First-principles data

crystal & space group & system & theory & remark & result & experiment \\
\hline
TiMnAs & Pnma, #62 & - & r²SCAN & - & site magnetic moment (max.) 2.83 Bohr magnetons; magnetisation μ$_{0M}$ 0.55 T; abs((N_↑ − N_↓)/(N_↑ + N_↓)) at E$_F$ 49 %; E(lowest non-FM order) − E(FM) 58.6 meV per magnetic atom & - \\
(010) NbVO$_2$F$_6$ surface & Amm2, #38 & - & r2SCAN+rVV10 & - & IE (semilocal DFT) 10.03 eV; semilocal electron affinity χ = E$_{vac}$ − E$_C$ 7.20 eV & - \\
Y$_6$WO$_{12}$ & R-3, #148 & - & r2SCAN+rVV10 & - & volume 13.4 Å3/atom & volume 13.45 Å³/atom (diffraction) \\
Cu$_2$Al$_3$ & P-3m1, #164 & - & r²SCAN & - & rms Fermi velocity 10.67 10⁵ m/s & - \\
shandite Co$_3$Sn$_2$S$_2$ & - & - & r²SCAN & the magnetic order is undecided & net magnetic moment μ 0.14 Bohr magnetons per atom & saturation moment per atom 0.1412 μB (single crystal, 50 K, saturation magnetisation from M-H loop) \\
TiPd$_3$ & P6$_3$/mmc, #194 & - & LDA & - & formation energy per atom -0.69 eV/atom & - \\
KCuHfS$_3$ & Cmcm, #63 & - & DD-r2SCANH with spin-orbit coupling & - & theoretical E$_g$ 1.91 eV & optical gap 1.7 eV (roughly, at an unstated temperature, by diffuse reflectance, on a powder) \\
(001) W$_2$AlGeSi$_2$ surface & P4mm, #99 & slab: large & RPBE & - & C adsorption energy (RPBE) 1.50 eV; O adsorption energy (RPBE) -0.96 eV; RPBE adsorption energy of C relative to that of O 2.46 eV & - \\
Hg$_3$TeS$_2$ & Cc, #9 & - & HSEsol & - & volume 27.7 Å3/atom & - \\
Sr$_2$BiScO$_6$ & P2$_1$/c, #14 & - & r2SCANh & - & volume 13.7 Å3/atom & - \\
BiCuMo$_3$O$_{12}$ & P2$_1$/c, #14 & - & r²SCAN & - & net magnetic moment μ 0.00 Bohr magnetons per atom & - \\
Y2HgMn4Te4O24 & P-1 & - & r2SCAN+U & - & theoretical E$_g$ 2.58 eV & - \\
(411) TiRe surface & Pm-3m, #221 & - & r²SCAN & - & γ$_{surf}$ 2.96 J/m2 & - \\
ReSi$_{15}$N$_{32}$ & R-3, #148 & - & r²SCAN & - & ρ 4.88 g/cc; energy relative to the most stable decomposition products 429 meV/atom; cohesive energy E$_c$ 5.32 eV/atom & - \\
LuSc2P3 & P-3m1 & - & r²SCAN & - & theoretical E$_g$ 0.00 eV & - \\
CaNi$_4$O$_8$ & R-3m, #166 & - & r2SCAN+U & - & theoretical E$_g$ 0.63 eV & - \\
(010) CuSe$_2$O$_6$ surface & Cc, #9 & - & r2SCAN+U+rVV10 & - & VBM depth below vacuum 7.97 eV & - \\
BiSiSe$_3$ & R-3, #148 & - & r2SCAN+rVV10 & - & ρ 5.75 g/cc; cohesive energy E$_c$ 3.57 eV/atom & - \\
Mn$_3$Fe$_8$Si$_5$ & Pm-3m, #221 & - & r²SCAN & - & theoretical E$_g$ 0.00 eV & - \\
Sr$_3$Ca$_3$RhPd$_2$ & P-62m, #189 & - & BEEF-vdW & - & ρ 4.31 g/cc; electronic DOS g(E$_F$) 0.42 per eV per atom & - \\
ordered NaSn$_{0.75}$Ge$_{0.25}$P & P3m1, #156 & - & HSE06 & - & theoretical smallest valence-to-conduction band separation at the same k-point 1.34 eV & - \\
CdSiN$_2$ & Pna2$_1$, #33 & - & HSE06+D3 & - & formation energy per atom -0.72 eV/atom & - \\
Na$_3$Ti$_3$Mo$_4$Si$_4$N$_{16}$ & P3m1, #156 & - & r²SCAN & - & net magnetic moment μ 0.00 Bohr magnetons per atom & - \\
TaNbC & P2$_1$/m, #11 & Cu interstitial & r²SCAN & - & binding energy of a single interstitial Cu atom -3.62 eV; relaxation volume of one Cu interstitial 14.9 Å3; change in the cell's net magnetic moment due to a single copper interstitial 0.00 Bohr magnetons & - \\